When ErCrO3 (space group Pnma) is calculated with r2SCAN+U and HSE06, the ion-clamped dielectric constant is 4.59, the ionic part of the relative permittivity is 10.8, the RI is 2.14, the optical anisotropy Δn is 0.038, the R (below E_g) is 0.132 and the electronic polarizability is 6.97 Å³ per formula unit.
When 24R-silicon carbide (space group R3m) is calculated with r2SCAN, the ion-clamped dielectric constant is 6.59, the ionic part of the relative permittivity is 3.31, the RI is 2.57, the optical anisotropy Δn is 0.030, the R (below E_g) is 0.193 and the electronic polarizability is 3.21 Å³ per formula unit. As measured, SiC (24-layer polytype, R3m) has a size of the birefringence of 0.0369 (doped, at 584 nm, interference fringes in a prism). As measured, SiC (phase not stated) has an electronic permittivity of 6.7 (table mostly at 300 K). As measured, SiC (β) has a refractive index of 2.63 (red light).